{"compound": "strontium monoxide (SrO)", "space_group": "P6₃/mmc, hexagonal", "system": "wurtzite-type initial configuration", "experiment": "SrO (Fm-3m): formation enthalpy -592 kJ/mol (298 K, Kubaschewski thermochemical tables)", "method": "MACE-MPA-0 (machine-learned potential)", "ΔH_f [eV per atom]": -2.81}
{"compound": "Ac₄SeS₃Cl₄", "space_group": "P4̄3m, cubic", "method": "PBEsol", "ΔH_f [eV per atom]": -2.34}